Compound; Symmetry; System; Theory; Remark; Result; observed
CaC2-type BaO2; -; +3% [001]/[110] shear strain; PBEsol; -; "strain energy 1.403 meV atom⁻¹; τ_shear 0.940 GPa"; -
CoC2N2S2; P-1; -; vdW-DF-C09; doubtful: it includes the strain energy of another functional's geometry; E_f 0.1 eV atom⁻¹; CoC2N2S2 (C2/m): formation enthalpy 0.15 eV/atom (298 K)
NbAsP; C2/m; +1.2% [001]/[010] shear strain; N12; without LO-TO splitting; maximum zone-center phonon frequency (no LO-TO splitting) 399 cm⁻¹; -
InCuTi; P63mc; in the HfCuIn lattice; WC; -; near-Fermi-level density of states (DOS, window half-width ≈ 0.2 eV) 0.465 states/eV per atom; -
PbSnBa2O6; C2/m; +2% strain applied along the [100] axis; PBEsol+D3(BJ); -; "strain energy 3.115 meV atom⁻¹; tension-positive uniaxial stress 3.255 GPa"; -
MgTe; R-3m; under biaxial strain of -0.5% in the (0001) plane; HSE06+D3(BJ); -; calculated E_g (direct) 2.956 eV; unstrained MgTe (F-43m): band gap 3.6 eV
InNaCs2Br4; P2/m; -; PBEsol; -; "lowest optical phonon frequency at Γ (imaginary shown as negative) 20.47 cm⁻¹; mean high-frequency relative permittivity 3.384; long-wavelength refractive index n_∞ averaged over polarisation directions 1.839"; -
SnAgBa; P63/mmc; -; HSE06; -; average volume per atom 34 Å³/atom; -